Cs2NaTbCl6 in Fm-3m / HSE06 / largest spin moment on one atom: 5.968 μB
BiTl2FeO6 in P1, #1, 120° spin-spiral state / r2SCAN / largest spin moment on one atom: 3.872 μB / energy relative to the parallel start: -20.16 meV per Fe atom
Hf2SnV2S10 in P-3m1, on the lattice of Hf2SnV2Se10 / HSEsol / largest spin moment on one atom: 1.253 μB
LiMgCoPb in F-43m, #216 / LDA (remark: doubtful) / largest spin moment on one atom: 0.000 μB
Fe6BN2 in P-31m, #162, 15 GPa / HSE06 / largest spin moment on one atom: 2.666 μB
Mn6FeInO2 in Fm-3m, #225, biaxial ε∥ = -3.6%, (001) plane / HSE06 / largest spin moment on one atom: 4.110 μB
Sc2Fe3Ir in R-3m, #166, parallel (FM) spin order / HSE06 / largest spin moment on one atom: 2.868 μB
MgCo2O3 in Cmmm, #65 / HSE06 / largest spin moment on one atom: 0.920 μB
SrVF6 in R-3m, #166, alternating spin-up and spin-down (10-10) planes / HSE06 / largest spin moment on one atom: 0.957 μB
Tl4MnSnF12 in R-3m, #166 / r2SCAN / largest spin moment on one atom: 2.771 μB
VSn2S2Te2Se2 in C2/m, #12 / HSE06+D3(BJ) / largest spin moment on one atom: 1.769 μB
double perovskite LiLa2RuO6, +2% strain applied along the [100] axis / AM05 / largest spin moment on one atom: 1.816 μB [experiment: unstrained LiLa2RuO6 (P21/c): ordered moment = 2.2 μB (for Ru, give or take 0.2, by neutron diffraction)]
Hf4Fe4Cu2Rh2AlIn3 in Fmm2, #42, +1% biaxial strain parallel to (001), zero out-of-plane strain / r2SCAN (remark: doubtful) / largest spin moment on one atom: 2.247 μB / energy relative to the unstrained cell: 3.052 meV/atom / mean in-plane stress, positive in tension: 2.942 GPa
CuSnO2 in C2/m, #12, -4.5% biaxial strain parallel to (010), zero out-of-plane strain / HSE12 / largest spin moment on one atom: 0.734 μB
MoCo2Al in Fm-3m, spins up-down-up-down / LDA / largest spin moment on one atom: 0.610 μB
AmI2 in P21/c / BLYP+U / largest spin moment on one atom: 6.700 μB
ordered FeSi0.5Ge0.5 in P2_1, #4 / HSEsol / largest spin moment on one atom: 2.294 μB
KRbU2O6 in Fm-3m, #225 / HLE16 / largest spin moment on one atom: 1.401 μB / median energy of the optical transitions: 4.279 eV
FeCuO3 in R-3, #148 / r2SCAN / largest spin moment on one atom: 2.223 μB
NaAgBaCrV2O8 in P3m1, #156 / HSE06 / largest spin moment on one atom: 3.113 μB
FeF3 in Pm-3m, #221, 90° spin-spiral state / PBEsol / largest spin moment on one atom: 3.822 μB / energy relative to the parallel start: -53.04 meV per Fe atom [experiment: FeF3 (pyrochlore, Fd-3m): ordered moment = 3.32 μB (for Fe, neutron diffraction)]
C8H28F6N2O4V2 in P-1, at 2 GPa / r2SCAN+D3(BJ) / largest spin moment on one atom: 0.790 μB
wolframite-type NiMoO4, +0.8% strain applied along the [010] axis / PBEsol / largest spin moment on one atom: 1.460 μB / energy relative to the unstrained cell: 0.307 meV/atom / uniaxial stress, positive in tension: 1.362 GPa [experiment: unstrained NiMoO4 (C2/m): ordered moment = 1.62 μB (for Ni, 1.5 K, neutron powder diffraction)]
Na6CrFeSi2C2O14 in Pm, +1.5% shear strain between [010] and [100] / r2SCAN+rVV10 (remark: not the ground state) / largest spin moment on one atom: 4.015 μB
Tb2O2Se in I4/mmm, #139 / PBEsol / largest spin moment on one atom: 5.796 μB [experiment: Tb2O2Se (P-3m1): ordered moment = 6.5 μB (for Tb, 1.5 K)]
Pb2FeTaO6 in P4/mmm, #123 / mBEEF (remark: not the ground state; doubtful: the k-mesh, or the interpolation on it, may be too coarse) / largest spin moment on one atom: 4.127 μB [experiment: Pb2FeTaO6 (alloy, R3m): ordered moment = 3.08 μB (for Fe, 10 K, neutron powder diffraction)]
C14H16Cu2N8S4 in P-1 / HLE16 / largest spin moment on one atom: 0.329 μB
ScVNO in P4/mmm / r2SCAN / largest spin moment on one atom: 2.326 μB
Ba2LaRuO6 in R-3, #148, +2% strain applied along the [0001] axis / HSE06 / largest spin moment on one atom: 2.197 μB / energy relative to the unstrained cell: 1.704 meV/atom / uniaxial stress, positive in tension: 1.776 GPa [experiment: unstrained Ba2LaRuO6 (P-1): ordered moment = 1.96 μB (powder, for Ru, neutron diffraction)]
Fe4Pt in I4/m, #87, moments aligned ↑↑↓ / MGGAC / largest spin moment on one atom: 2.828 μB
Sr4CrFeO6 in C2/m, #12, -1.6% strain applied along the [001] axis / LDA / largest spin moment on one atom: 3.280 μB
HoCo3B2 in P6/mmm, #191 / PBEsol / largest spin moment on one atom: 3.744 μB [experiment: HoCo3B2 (phase not stated): ordered moment = 5.08 μB (for Ho, 4.5 K, neutron diffraction)]